Relaxed structures from a DFT study of Ag on Al's site in AlN (P63mc)

They can include metastable forms and reference structures, such as a clean host or a free molecule. Learned potentials proposed many of the starting structures, and made any amorphous part.

A periodic cell (AgAl77N78, charge -1, atomic moments summing to 0.8 μB), relaxed in r2SCAN:
156
Lattice="10.8748 2.6908 4.9791 6.2141 5.3816 -9.9581 -1.5535 8.0724 9.9581" pbc="T T T"
Al 7.795 6.266 -7.441
N 10.872 6.276 -5.554
N 4.642 6.271 -5.539
N 7.779 6.275 -5.536
Al 4.653 4.481 -4.965
Al 7.763 4.487 -4.963
Al 6.209 7.181 -4.995
Al 9.324 7.18 -4.965
Al 12.429 7.178 -4.974
N 4.663 4.485 -3.068
N 7.767 4.484 -3.065
N 6.213 7.179 -3.084
N 9.324 7.178 -3.066
N 12.426 7.176 -3.068
N 15.529 7.165 -3.063
N 7.767 9.867 -3.067
N 10.862 9.874 -3.065
N 13.966 9.869 -3.061
Al 3.105 3.588 -2.479
Al 6.213 3.588 -2.478
Al 4.663 6.28 -2.487
Al 7.764 6.283 -2.492
Al 10.876 6.276 -2.479
Al 13.978 6.272 -2.486
Al 6.213 8.97 -2.485
Al 9.317 8.971 -2.476
Al 12.417 8.973 -2.483
Al 15.504 8.954 -2.467
N 3.116 3.594 -0.579
N 6.22 3.589 -0.582
N 4.669 6.282 -0.584
N 7.767 6.281 -0.595
N 10.877 6.272 -0.58
N 13.979 6.277 -0.59
N 6.215 8.964 -0.581
N 9.328 8.957 -0.582
N 12.422 8.97 -0.584
N 7.795 11.612 -0.57
N 4.665 11.656 -0.578
N 10.88 11.655 -0.573
N 13.981 11.66 -0.576
Al 3.148 1.789 0.014
Al 1.564 4.52 0.009
Al 4.665 4.487 0.007
Al 7.766 4.492 0.003
Al 10.876 4.484 0.034
Al 3.124 7.191 0.011
Al 6.218 7.174 0.009
Al 9.32 7.169 0.002
Al 12.431 7.176 0.003
Al 7.777 9.844 0.015
Al 4.665 9.871 0.009
Al 10.872 9.861 0.015
Al 13.972 9.867 0.015
Al 6.241 12.532 0.013
Al 9.322 12.559 0.01
Al 12.429 12.558 0.014
N 3.12 1.798 1.921
N 1.557 4.499 1.916
N 4.654 4.493 1.907
N 7.751 4.498 1.887
N 10.877 4.484 1.942
N 3.112 7.183 1.91
N 6.208 7.179 1.909
N 9.305 7.181 1.887
N 12.443 7.184 1.888
N 4.659 9.869 1.91
N 7.762 9.863 1.913
N 10.87 9.859 1.916
N 13.983 9.871 1.912
N 6.216 12.549 1.92
N 9.32 12.558 1.915
N 12.425 12.551 1.912
N 15.532 12.558 1.914
N -0.002 1.797 2.155
Al 3.102 3.592 2.501
Al 6.21 3.598 2.51
Al 9.291 3.574 2.506
Al 1.558 6.287 2.498
Al 4.658 6.282 2.505
Al 7.766 6.28 2.498
Al 10.874 6.311 2.504
Al 3.108 8.972 2.501
Al 6.21 8.971 2.504
Al 9.313 8.964 2.511
Al 12.431 8.969 2.509
Al 4.658 11.665 2.501
Al 7.767 11.657 2.503
Al 10.87 11.656 2.502
Al 13.981 11.662 2.504
Al 12.435 14.346 2.514
Al 9.33 14.354 2.504
N 9.06 3.442 4.326
N 10.871 6.576 4.326
N -0.008 3.612 4.419
N 3.088 3.592 4.403
N 6.153 3.593 4.405
N 1.556 6.286 4.397
N 4.649 6.287 4.405
N 7.751 6.285 4.397
N 3.105 8.974 4.397
N 6.204 8.975 4.403
N 9.285 9.011 4.406
N 12.458 9.016 4.404
N 4.656 11.663 4.404
N 7.758 11.671 4.403
N 10.864 11.65 4.399
N 13.988 11.668 4.403
N 12.402 14.302 4.408
Al 1.546 4.495 4.995
Al 4.632 4.492 4.994
Al 7.726 4.479 4.989
Ag 10.881 4.483 4.98
Al 3.101 7.186 4.995
Al 6.207 7.179 4.991
Al 9.303 7.207 4.988
Al 1.552 9.87 4.983
Al 4.654 9.87 4.991
Al 7.75 9.885 4.994
Al 10.869 9.857 4.984
Al 12.418 12.534 4.993
Al 9.319 12.556 4.987
Al 13.958 15.222 4.988
N 0.002 7.159 6.869
N 3.103 7.182 6.896
N 6.207 7.18 6.892
N 9.308 7.185 6.895
N 1.568 9.877 6.868
N 4.662 9.87 6.886
N 7.76 9.876 6.894
N 10.872 9.865 6.889
N 12.423 12.546 6.893
N 9.32 12.556 6.888
Al 1.551 6.278 7.494
Al 4.656 6.283 7.487
Al 7.764 6.279 7.48
Al 10.871 6.315 7.492
Al 0.029 8.954 7.485
Al 3.108 8.977 7.494
Al 6.211 8.972 7.481
Al 9.315 8.973 7.474
Al 7.768 11.665 7.485
Al 10.869 11.656 7.481
N 0.263 8.822 9.307
N 3.168 8.974 9.389
N 6.229 8.968 9.376
N 9.322 8.973 9.369
N 7.771 11.665 9.383
N 10.87 11.66 9.381
Al 9.313 7.185 9.974
Al 4.69 9.872 9.981
Al 7.775 9.866 9.965
Al 10.874 9.863 9.963
N 7.77 9.85 11.849
N 4.673 9.873 11.881
Al 9.323 8.975 12.46

A periodic cell (AgAl77N78, charge +1, atomic moments summing to 2.3 μB), relaxed in r2SCAN:
156
Lattice="10.8748 2.6908 4.9791 6.2141 5.3816 -9.9581 -1.5535 8.0724 9.9581" pbc="T T T"
Al 7.812 6.255 -7.415
N 10.872 6.276 -5.554
N 4.651 6.273 -5.534
N 7.777 6.274 -5.53
Al 4.661 4.477 -4.957
Al 7.768 4.478 -4.953
Al 6.214 7.176 -4.966
Al 9.329 7.178 -4.953
Al 12.422 7.172 -4.966
N 4.664 4.485 -3.063
N 7.768 4.484 -3.059
N 6.213 7.177 -3.069
N 9.323 7.177 -3.059
N 12.428 7.177 -3.066
N 15.537 7.172 -3.066
N 7.769 9.864 -3.066
N 10.872 9.868 -3.07
N 13.979 9.867 -3.067
Al 3.112 3.59 -2.487
Al 6.215 3.584 -2.479
Al 4.662 6.28 -2.479
Al 7.764 6.281 -2.483
Al 10.874 6.278 -2.476
Al 13.977 6.273 -2.48
Al 6.216 8.968 -2.479
Al 9.322 8.971 -2.476
Al 12.417 8.97 -2.476
Al 15.493 8.945 -2.44
N 3.11 3.589 -0.581
N 6.214 3.586 -0.582
N 4.664 6.28 -0.58
N 7.765 6.281 -0.586
N 10.879 6.276 -0.572
N 13.987 6.279 -0.587
N 6.216 8.968 -0.579
N 9.325 8.967 -0.581
N 12.429 8.972 -0.581
N 7.784 11.642 -0.583
N 4.664 11.66 -0.58
N 10.879 11.656 -0.579
N 13.983 11.66 -0.574
Al 3.173 1.813 0.029
Al 1.601 4.528 0.026
Al 4.67 4.491 0.009
Al 7.762 4.49 -0.008
Al 10.878 4.482 0
Al 3.121 7.187 0.011
Al 6.215 7.176 0.009
Al 9.316 7.177 -0.007
Al 12.437 7.18 -0.004
Al 4.665 9.858 0.011
Al 7.774 9.852 0.011
Al 10.875 9.865 0.012
Al 13.974 9.87 0.023
Al 6.232 12.497 0.029
Al 9.331 12.553 0.012
Al 12.427 12.555 0.012
N 3.113 1.794 1.916
N 1.556 4.487 1.913
N 4.655 4.486 1.907
N 7.753 4.491 1.889
N 10.878 4.482 1.928
N 3.11 7.179 1.907
N 6.211 7.178 1.909
N 9.309 7.182 1.89
N 12.443 7.184 1.892
N 4.662 9.871 1.909
N 7.765 9.868 1.908
N 10.874 9.865 1.911
N 13.983 9.871 1.916
N 6.217 12.556 1.916
N 9.321 12.557 1.91
N 12.426 12.552 1.91
N 15.535 12.555 1.917
N 0.002 1.794 2.13
Al 9.296 3.573 2.428
Al 10.876 6.306 2.429
Al 3.11 3.59 2.512
Al 6.207 3.588 2.493
Al 1.561 6.288 2.5
Al 4.66 6.281 2.499
Al 7.763 6.281 2.487
Al 3.111 8.971 2.497
Al 6.214 8.97 2.499
Al 9.318 8.974 2.494
Al 12.431 8.976 2.496
Al 4.663 11.657 2.513
Al 7.776 11.654 2.506
Al 10.874 11.658 2.502
Al 13.98 11.662 2.504
Al 9.332 14.346 2.508
Al 12.427 14.343 2.497
N 9.123 3.475 4.316
N 10.874 6.503 4.317
N -0.001 3.599 4.423
N 3.101 3.586 4.405
N 6.187 3.585 4.395
N 1.558 6.277 4.395
N 4.657 6.281 4.398
N 7.762 6.28 4.394
N 3.111 8.97 4.394
N 6.213 8.971 4.399
N 9.309 8.989 4.396
N 12.438 8.992 4.397
N 4.662 11.662 4.407
N 7.765 11.664 4.403
N 10.868 11.659 4.401
N 13.984 11.665 4.402
N 12.413 14.331 4.399
Al 1.558 4.49 5.001
Al 4.644 4.492 4.992
Al 7.704 4.504 5.004
Ag 10.877 4.482 4.976
Al 3.106 7.179 4.988
Al 6.202 7.181 4.987
Al 9.272 7.217 5.003
Al 1.563 9.868 4.973
Al 4.661 9.866 4.989
Al 7.755 9.878 4.993
Al 10.872 9.871 4.99
Al 12.422 12.54 4.993
Al 9.319 12.556 4.995
Al 13.969 15.185 5.005
N 0.002 7.159 6.871
N 3.109 7.176 6.888
N 6.216 7.174 6.886
N 9.318 7.175 6.889
N 1.57 9.874 6.87
N 4.666 9.866 6.886
N 7.767 9.868 6.891
N 10.875 9.864 6.89
N 9.321 12.556 6.897
N 12.428 12.554 6.892
Al 0.029 8.954 7.41
Al 1.56 6.273 7.475
Al 4.661 6.279 7.481
Al 7.762 6.28 7.49
Al 10.874 6.328 7.518
Al 3.117 8.969 7.473
Al 6.214 8.967 7.476
Al 9.319 8.975 7.477
Al 7.766 11.66 7.483
Al 10.874 11.659 7.479
N 0.201 8.857 9.298
N 3.135 8.967 9.375
N 6.22 8.965 9.374
N 9.324 8.964 9.371
N 7.771 11.658 9.387
N 10.877 11.657 9.384
Al 9.314 7.178 9.981
Al 4.681 9.869 9.97
Al 7.771 9.856 9.954
Al 10.878 9.855 9.954
N 7.768 9.85 11.85
N 4.664 9.866 11.87
Al 9.323 8.965 12.451

A periodic cell (AgAl31N32, charge +2, net moment 2 μB), relaxed in HSE06 with forces of up to 0.14 eV/Å left:
64
Lattice="7.7677 2.6908 -4.9791 -1.5535 8.0724 -4.9791 7.7677 2.6908 4.9791" pbc="T T T"
N 4.646 9.865 -8.037
N 7.759 9.86 -8.029
Al 3.094 8.963 -7.449
Al 6.2 8.972 -7.449
N 4.648 6.285 -5.555
N 7.76 6.537 -5.606
N 3.116 8.974 -5.556
N 6.201 8.993 -5.558
N 9.321 8.986 -5.557
N 10.86 11.652 -5.558
Ag 7.754 4.492 -5.049
Al 3.091 7.184 -4.962
Al 4.657 9.873 -4.971
Al 7.761 9.857 -4.974
Al 10.865 9.872 -4.96
Al 4.57 4.524 -4.932
Al 6.134 7.233 -4.932
Al 9.378 7.229 -4.933
Al 12.41 12.48 -4.933
N 1.545 4.49 -3.076
N 4.638 4.493 -3.055
N 10.876 4.495 -3.05
N 3.1 7.179 -3.07
N 6.196 7.191 -3.054
N 9.315 7.189 -3.058
N 12.407 7.188 -3.08
N 4.651 9.871 -3.076
N 7.761 9.864 -3.075
N 10.862 9.873 -3.067
N 13.96 9.878 -3.08
N 7.759 4.489 -2.98
Al 3.086 3.589 -2.476
Al 6.141 3.56 -2.463
Al 9.374 3.557 -2.453
Al 1.561 6.279 -2.475
Al 4.644 6.288 -2.468
Al 10.865 6.289 -2.47
Al 7.755 6.354 -2.463
Al 3.11 8.961 -2.475
Al 6.201 8.987 -2.476
Al 9.32 8.984 -2.47
Al 12.411 8.979 -2.479
N 1.75 0.783 -0.621
N 3.102 3.594 -0.575
N 6.21 3.599 -0.572
N 9.312 3.593 -0.561
N 13.754 6.155 -0.627
N 4.642 6.288 -0.576
N 7.755 6.276 -0.572
N 10.847 6.278 -0.58
N 6.206 8.97 -0.575
N 9.321 8.959 -0.576
Al 4.652 4.507 0.002
Al 7.761 4.489 0.02
Al 10.879 4.495 0.005
Al 6.189 7.171 0.002
Al 9.313 7.174 0.009
Al 3.179 1.833 0.051
Al 7.769 9.784 0.051
N 10.873 4.491 1.904
N 7.757 4.49 1.985
Al 6.167 3.578 2.438
Al 9.346 3.573 2.433
Al 7.752 6.324 2.438

A periodic cell (AgAl31N32, charge +1, net moment 3 μB), relaxed in HSE06:
64
Lattice="7.7677 2.6908 -4.9791 -1.5535 8.0724 -4.9791 7.7677 2.6908 4.9791" pbc="T T T"
N 4.657 9.866 -8.046
N 7.772 9.861 -8.044
Al 3.103 8.965 -7.461
Al 6.212 8.971 -7.457
N 4.656 6.28 -5.56
N 7.765 6.5 -5.642
N 3.124 8.967 -5.565
N 6.21 8.986 -5.565
N 9.333 8.977 -5.566
N 10.873 11.645 -5.567
Al 4.603 4.506 -4.952
Ag 7.764 4.486 -4.984
Al 3.099 7.179 -4.973
Al 6.166 7.214 -4.952
Al 9.363 7.207 -4.951
Al 4.664 9.865 -4.975
Al 7.773 9.851 -4.975
Al 10.876 9.865 -4.966
Al 12.421 12.503 -4.951
N 1.561 4.488 -3.087
N 4.654 4.486 -3.064
N 10.881 4.482 -3.065
N 3.107 7.175 -3.078
N 6.21 7.179 -3.065
N 9.319 7.178 -3.067
N 12.409 7.185 -3.084
N 4.661 9.858 -3.087
N 7.765 9.853 -3.085
N 10.87 9.868 -3.071
N 13.963 9.876 -3.085
N 7.767 4.485 -2.858
Al 3.099 3.585 -2.483
Al 1.565 6.272 -2.483
Al 4.655 6.281 -2.481
Al 10.871 6.278 -2.478
Al 3.118 8.961 -2.484
Al 6.212 8.977 -2.483
Al 9.322 8.975 -2.482
Al 12.422 8.972 -2.484
Al 6.171 3.565 -2.447
Al 9.364 3.562 -2.443
Al 7.765 6.327 -2.447
N 1.743 0.787 -0.664
N 13.788 6.169 -0.663
N 3.106 3.586 -0.582
N 6.198 3.587 -0.557
N 9.336 3.578 -0.554
N 4.654 6.281 -0.587
N 7.759 6.293 -0.557
N 10.858 6.273 -0.586
N 6.215 8.97 -0.582
N 9.33 8.954 -0.586
Al 3.162 1.813 0.027
Al 4.65 4.499 0.005
Al 7.769 4.484 -0.012
Al 10.89 4.487 0.003
Al 6.195 7.177 0.004
Al 9.324 7.172 0.004
Al 7.778 9.808 0.028
N 7.763 4.487 1.914
N 10.885 4.492 1.894
Al 6.19 3.58 2.427
Al 9.338 3.578 2.424
Al 7.762 6.303 2.426

A periodic cell (AgAl31N32, net moment 2 μB), relaxed in HSE06 with forces of up to 0.10 eV/Å left:
64
Lattice="7.7677 2.6908 -4.9791 -1.5535 8.0724 -4.9791 7.7677 2.6908 4.9791" pbc="T T T"
N 4.659 9.874 -8.051
N 7.773 9.854 -8.043
Al 3.106 8.971 -7.455
Al 6.211 8.973 -7.46
N 4.645 6.286 -5.56
N 7.729 6.505 -5.629
N 3.156 8.975 -5.562
N 6.206 8.998 -5.566
N 9.336 8.973 -5.566
N 10.879 11.645 -5.566
Al 4.602 4.506 -4.957
Ag 7.815 4.463 -5.018
Al 0.036 7.142 -4.968
Al 3.091 7.183 -4.981
Al 6.165 7.216 -4.959
Al 9.337 7.188 -4.961
Al 4.67 9.878 -4.969
Al 7.774 9.852 -4.979
Al 10.873 9.866 -4.966
Al 12.426 12.535 -4.96
N 1.552 4.48 -3.077
N 4.644 4.491 -3.062
N 10.89 4.484 -3.066
N 3.102 7.177 -3.08
N 6.201 7.186 -3.063
N 9.313 7.173 -3.072
N 12.407 7.191 -3.087
N 7.765 9.846 -3.093
N 4.663 9.869 -3.078
N 10.865 9.871 -3.07
N 13.956 9.876 -3.088
N 7.763 4.487 -2.86
Al 3.095 3.579 -2.48
Al 6.174 3.578 -2.457
Al 9.358 3.567 -2.467
Al 1.561 6.269 -2.483
Al 4.651 6.285 -2.481
Al 7.756 6.318 -2.456
Al 10.868 6.277 -2.482
Al 3.119 8.965 -2.483
Al 6.213 8.982 -2.479
Al 9.318 8.969 -2.476
Al 12.416 8.975 -2.48
N 1.799 0.751 -0.659
N 13.77 6.197 -0.651
N 3.103 3.579 -0.582
N 6.197 3.595 -0.561
N 9.337 3.577 -0.568
N 4.651 6.282 -0.587
N 7.752 6.29 -0.559
N 10.849 6.27 -0.588
N 9.341 8.92 -0.583
N 6.219 8.976 -0.581
Al 3.151 1.777 0.01
Al 4.644 4.495 0.003
Al 7.772 4.483 -0.006
Al 10.889 4.485 -0.001
Al 6.195 7.183 0.003
Al 9.319 7.158 0.011
N 7.774 4.481 1.919
N 10.89 4.493 1.886
Al 6.19 3.593 2.455
Al 9.358 3.564 2.481
Al 7.75 6.297 2.458

A periodic cell (AgAl31N32, charge -1, net moment 1 μB), relaxed in HSE06 with forces of up to 0.11 eV/Å left:
64
Lattice="7.7677 2.6908 -4.9791 -1.5535 8.0724 -4.9791 7.7677 2.6908 4.9791" pbc="T T T"
N 4.655 9.865 -8.051
N 7.775 9.851 -8.041
Al 3.105 8.971 -7.451
Al 6.209 8.971 -7.458
N 4.649 6.284 -5.561
N 7.755 6.553 -5.636
N 3.15 8.978 -5.559
N 6.199 9.011 -5.568
N 9.354 8.988 -5.56
N 10.874 11.621 -5.56
Ag 7.779 4.482 -4.98
Al 0.021 7.154 -4.97
Al 3.095 7.181 -4.982
Al 6.199 7.209 -4.978
Al 9.318 7.192 -4.975
Al 7.778 9.848 -4.982
Al 4.668 9.88 -4.969
Al 10.879 9.863 -4.963
Al 12.412 12.551 -4.977
N 1.558 4.483 -3.083
N 4.648 4.487 -3.07
N 10.891 4.484 -3.062
N 3.104 7.176 -3.082
N 6.205 7.185 -3.07
N 9.32 7.181 -3.071
N 12.408 7.192 -3.093
N 7.767 9.848 -3.093
N 4.664 9.862 -3.085
N 10.868 9.87 -3.063
N 13.957 9.875 -3.093
N 7.775 4.483 -2.84
Al -0.012 3.612 -2.482
Al 3.098 3.583 -2.484
Al 6.185 3.576 -2.471
Al 9.356 3.568 -2.462
Al 1.564 6.267 -2.474
Al 4.657 6.28 -2.493
Al 7.764 6.311 -2.469
Al 10.871 6.28 -2.479
Al 3.122 8.966 -2.474
Al 6.213 8.979 -2.484
Al 9.318 8.97 -2.471
Al 12.423 8.972 -2.478
N 1.797 0.754 -0.658
N 13.737 6.15 -0.661
N 3.106 3.585 -0.586
N 6.194 3.594 -0.567
N 9.341 3.576 -0.561
N 4.656 6.279 -0.595
N 7.751 6.293 -0.565
N 10.83 6.269 -0.588
N 9.334 8.926 -0.579
N 6.215 8.97 -0.586
Al 3.134 1.784 0.009
Al 4.646 4.493 0.001
Al 7.769 4.483 -0.008
Al 10.895 4.483 -0.002
Al 6.198 7.183 0.001
Al 9.313 7.161 0.011
Al 12.393 7.169 -0.001
N 7.767 4.485 1.915
N 10.889 4.492 1.887
Al 6.186 3.583 2.498
Al 9.345 3.572 2.49

A periodic cell (AgAl31N32, charge -3, net moment 1 μB), relaxed in HSE06 with forces of up to 0.15 eV/Å left:
64
Lattice="7.7677 2.6908 -4.9791 -1.5535 8.0724 -4.9791 7.7677 2.6908 4.9791" pbc="T T T"
N 7.776 9.841 -8.044
N 4.642 9.858 -8.047
Al 6.205 8.966 -7.455
Al 3.089 8.97 -7.443
N 7.741 6.582 -5.75
N 4.633 6.284 -5.567
N 3.122 8.959 -5.553
N 6.182 8.999 -5.567
N 9.361 8.959 -5.555
N 10.894 11.615 -5.554
Al 9.279 7.138 -4.982
Al -0.006 7.193 -4.986
Al 3.085 7.177 -4.973
Al 6.215 7.167 -4.989
Al 7.781 9.818 -4.981
Al 4.641 9.856 -4.966
Al 10.87 9.857 -4.962
Al 12.429 12.593 -4.981
Ag 7.752 4.492 -4.852
N 1.574 4.483 -3.104
N 4.641 4.479 -3.072
N 10.891 4.471 -3.061
N 3.099 7.168 -3.072
N 6.196 7.178 -3.071
N 9.313 7.18 -3.068
N 12.376 7.205 -3.105
N 4.663 9.833 -3.096
N 7.754 9.821 -3.105
N 10.851 9.869 -3.062
N 13.92 9.882 -3.11
Al 3.091 3.58 -2.489
Al 6.197 3.578 -2.451
Al 1.551 6.247 -2.466
Al 4.657 6.268 -2.495
Al 7.758 6.278 -2.461
Al 10.863 6.271 -2.477
Al 3.123 8.967 -2.466
Al 6.207 8.97 -2.488
Al 9.3 8.968 -2.466
Al 12.406 8.972 -2.483
Al 9.34 3.564 -2.438
N 7.772 4.467 -2.339
N 1.796 0.745 -0.76
N 13.708 6.138 -0.761
N 3.08 3.577 -0.596
N 4.646 6.275 -0.601
N 10.829 6.271 -0.59
N 9.331 8.944 -0.576
N 6.2 8.981 -0.594
N 6.1 3.541 -0.526
N 9.422 3.518 -0.518
N 7.743 6.381 -0.531
Al 7.76 4.477 -0.239
Al 3.075 1.775 -0.003
Al 4.611 4.482 0.001
Al 10.913 4.478 0
Al 6.183 7.2 -0.003
Al 9.313 7.178 0.006
Al 12.428 7.164 -0.01
N 7.755 4.481 1.794
N 10.9 4.503 1.876
Al 6.195 3.589 2.422
Al 9.315 3.581 2.418
Al 7.748 6.28 2.416

A periodic cell (AgAl31N32, charge +3, net moment 1 μB), relaxed in HSE06 with forces of up to 0.26 eV/Å left:
64
Lattice="7.7677 2.6908 -4.9791 -1.5535 8.0724 -4.9791 7.7677 2.6908 4.9791" pbc="T T T"
N 4.611 9.88 -7.984
N 7.751 9.841 -7.94
Al 3.019 8.958 -7.426
Al 6.189 8.951 -7.394
N 7.687 6.426 -5.672
N 4.609 6.318 -5.549
N 9.323 8.947 -5.543
N 3.084 8.969 -5.544
N 6.175 8.979 -5.545
N 10.892 11.668 -5.54
Al 6.176 7.195 -4.957
Al 9.239 7.157 -4.965
Al 4.644 9.784 -4.97
Al 7.76 9.785 -4.996
Al 3.047 7.207 -4.943
Al 10.816 9.85 -4.936
Al 4.366 4.69 -4.81
Al 0.013 6.906 -4.786
Al 12.432 12.23 -4.791
Ag 7.424 4.545 -4.718
N 1.536 4.497 -3.086
N 3.077 7.197 -3.055
N 6.175 7.208 -3.061
N 9.279 7.175 -3.071
N 12.346 7.22 -3.089
N 4.639 9.884 -3.06
N 7.733 9.86 -3.106
N 10.826 9.883 -3.05
N 13.906 9.905 -3.091
N 4.618 4.492 -3.007
N 10.86 4.497 -2.982
N 7.711 4.451 -2.567
Al 3.021 3.565 -2.45
Al 4.638 6.337 -2.458
Al 7.726 6.34 -2.453
Al 10.833 6.316 -2.465
Al 6.2 9.007 -2.475
Al 9.275 8.974 -2.484
Al 12.385 8.995 -2.474
Al 9.332 3.559 -2.365
Al 1.567 6.254 -2.433
Al 3.116 8.979 -2.447
Al 6.116 3.562 -2.34
N 3.028 3.567 -0.568
N 4.611 6.316 -0.583
N 10.885 6.299 -0.575
N 7.739 6.393 -0.591
N 9.317 8.947 -0.571
N 6.21 8.98 -0.555
N 6.076 3.561 -0.402
N 9.363 3.571 -0.43
N 1.828 0.689 -0.328
Al 7.727 4.565 -0.28
Al 10.937 4.526 -0.002
Al 4.499 4.563 -0.018
Al 6.174 7.141 0.019
Al 9.292 7.164 0.019
Al 3.277 1.898 0.153
N 7.69 4.61 1.639
Al 6.173 3.644 1.755
Al 9.226 3.642 1.849
N 10.86 4.511 1.883
Al 7.71 6.302 2.438
N 8.788 3.652 3.826

A periodic cell (AgAl31N32, charge +3, net moment 1 μB), relaxed in DD-RSH-CAM with forces of up to 0.32 eV/Å left:
64
Lattice="7.7677 2.6908 -4.9791 -1.5535 8.0724 -4.9791 7.7677 2.6908 4.9791" pbc="T T T"
N 4.613 9.881 -7.983
N 7.75 9.841 -7.938
Al 6.19 8.949 -7.391
Al 3.018 8.958 -7.425
N 7.689 6.438 -5.675
N 4.61 6.317 -5.547
N 9.325 8.947 -5.543
N 3.079 8.971 -5.543
N 6.17 8.981 -5.545
N 10.894 11.665 -5.544
Al 6.179 7.198 -4.96
Al 9.238 7.158 -4.964
Al 4.639 9.783 -4.971
Al 7.76 9.776 -4.996
Al 3.048 7.21 -4.943
Al 10.816 9.848 -4.936
Al 4.346 4.695 -4.805
Al 0.011 6.91 -4.783
Al 12.431 12.213 -4.784
Ag 7.39 4.555 -4.711
N 1.539 4.498 -3.085
N 3.079 7.196 -3.056
N 6.174 7.205 -3.062
N 9.277 7.176 -3.069
N 12.346 7.221 -3.092
N 4.636 9.884 -3.065
N 7.734 9.854 -3.111
N 10.827 9.884 -3.05
N 13.902 9.905 -3.091
N 4.624 4.49 -3.008
N 10.857 4.497 -2.979
Al 3.021 3.563 -2.451
N 7.717 4.449 -2.534
Al 4.638 6.335 -2.454
Al 10.833 6.318 -2.468
Al 6.198 9.008 -2.479
Al 9.276 8.976 -2.482
Al 12.385 8.994 -2.474
Al 1.568 6.253 -2.431
Al 7.727 6.342 -2.447
Al 3.115 8.979 -2.45
Al 6.119 3.56 -2.331
Al 9.336 3.555 -2.35
N 3.024 3.567 -0.57
N 4.614 6.317 -0.581
N 10.875 6.302 -0.579
N 7.739 6.396 -0.59
N 6.208 8.983 -0.556
N 9.315 8.953 -0.568
N 6.07 3.562 -0.395
N 9.369 3.57 -0.412
N 1.836 0.686 -0.331
Al 7.724 4.566 -0.291
Al 10.946 4.531 -0.002
Al 4.493 4.564 -0.016
Al 6.178 7.143 0.022
Al 9.285 7.169 0.022
Al 3.273 1.901 0.157
N 7.69 4.611 1.639
Al 6.174 3.645 1.734
Al 9.229 3.639 1.802
N 10.864 4.512 1.877
Al 7.709 6.303 2.439
N 8.839 3.63 3.802

A periodic cell (AgAl31N32, charge +2, net moment 2 μB), relaxed in DD-RSH-CAM:
64
Lattice="7.7677 2.6908 -4.9791 -1.5535 8.0724 -4.9791 7.7677 2.6908 4.9791" pbc="T T T"
N 4.652 9.87 -8.037
N 7.762 9.862 -8.034
Al 3.097 8.965 -7.454
Al 6.203 8.974 -7.448
N 4.655 6.281 -5.555
N 7.752 6.574 -5.619
N 3.126 8.972 -5.561
N 6.202 8.999 -5.56
N 9.322 8.99 -5.564
N 10.857 11.649 -5.564
Ag 7.759 4.489 -5.059
Al 3.092 7.184 -4.967
Al 4.661 9.875 -4.972
Al 7.763 9.86 -4.971
Al 10.865 9.872 -4.957
Al 4.556 4.523 -4.931
Al 6.128 7.247 -4.931
Al 9.381 7.237 -4.932
Al 12.404 12.474 -4.932
N 1.549 4.49 -3.082
N 4.64 4.495 -3.055
N 10.876 4.492 -3.055
N 3.096 7.181 -3.076
N 6.195 7.187 -3.054
N 9.313 7.181 -3.058
N 12.404 7.188 -3.081
N 4.653 9.867 -3.082
N 7.76 9.858 -3.078
N 10.863 9.873 -3.063
N 13.959 9.881 -3.081
N 7.759 4.489 -2.922
Al 3.086 3.587 -2.475
Al 1.562 6.277 -2.478
Al 4.638 6.291 -2.467
Al 10.865 6.286 -2.469
Al 3.113 8.962 -2.479
Al 6.203 8.988 -2.475
Al 9.32 8.98 -2.475
Al 12.414 8.977 -2.483
Al 6.136 3.558 -2.448
Al 9.382 3.552 -2.445
Al 7.754 6.361 -2.448
N 1.798 0.756 -0.64
N 3.097 3.59 -0.574
N 6.202 3.604 -0.56
N 9.308 3.595 -0.558
N 13.717 6.143 -0.64
N 4.642 6.289 -0.579
N 7.747 6.28 -0.56
N 10.843 6.273 -0.581
N 6.207 8.976 -0.574
N 9.328 8.951 -0.582
Al 3.192 1.829 0.048
Al 4.641 4.512 0.006
Al 7.757 4.49 0.023
Al 10.878 4.491 0.008
Al 6.18 7.178 0.006
Al 9.313 7.17 0.007
Al 7.779 9.775 0.048
N 10.877 4.495 1.901
N 7.755 4.492 2.003
Al 6.159 3.574 2.431
Al 9.352 3.569 2.427
Al 7.752 6.333 2.431

A periodic cell (AgAl31N32, charge +1, net moment 3 μB), relaxed in DD-RSH-CAM with forces of up to 0.11 eV/Å left:
64
Lattice="7.7677 2.6908 -4.9791 -1.5535 8.0724 -4.9791 7.7677 2.6908 4.9791" pbc="T T T"
N 4.657 9.867 -8.046
N 7.772 9.861 -8.044
Al 3.104 8.964 -7.462
Al 6.212 8.973 -7.457
N 7.764 6.528 -5.651
N 4.657 6.28 -5.56
N 3.127 8.966 -5.566
N 6.211 8.988 -5.565
N 9.333 8.979 -5.567
N 10.871 11.644 -5.567
Al 4.595 4.507 -4.95
Ag 7.765 4.486 -4.983
Al 3.1 7.179 -4.973
Al 6.161 7.22 -4.951
Al 9.368 7.213 -4.951
Al 4.665 9.866 -4.975
Al 7.773 9.853 -4.975
Al 10.875 9.866 -4.967
Al 12.419 12.497 -4.95
N 1.561 4.489 -3.087
N 4.653 4.485 -3.064
N 10.881 4.482 -3.065
N 3.107 7.174 -3.079
N 6.21 7.18 -3.064
N 9.319 7.177 -3.068
N 12.408 7.185 -3.084
N 4.66 9.857 -3.087
N 7.766 9.852 -3.085
N 10.87 9.868 -3.071
N 13.963 9.878 -3.085
N 7.767 4.485 -2.836
Al 3.098 3.584 -2.483
Al 1.566 6.273 -2.483
Al 4.655 6.281 -2.48
Al 10.87 6.277 -2.478
Al 3.118 8.96 -2.484
Al 6.212 8.977 -2.483
Al 9.323 8.974 -2.482
Al 12.422 8.972 -2.484
Al 6.168 3.564 -2.443
Al 9.367 3.561 -2.44
Al 7.764 6.33 -2.443
N 1.769 0.772 -0.672
N 13.764 6.155 -0.671
N 3.107 3.587 -0.582
N 6.197 3.587 -0.556
N 9.335 3.579 -0.553
N 4.654 6.281 -0.587
N 7.759 6.292 -0.556
N 10.856 6.271 -0.587
N 6.214 8.969 -0.582
N 9.333 8.952 -0.586
Al 3.171 1.815 0.028
Al 4.651 4.5 0.006
Al 7.768 4.484 -0.009
Al 10.888 4.486 0.004
Al 6.195 7.176 0.005
Al 9.323 7.17 0.004
Al 7.781 9.8 0.029
N 7.763 4.487 1.916
N 10.886 4.492 1.894
Al 6.189 3.58 2.421
Al 9.339 3.577 2.418
Al 7.761 6.304 2.421
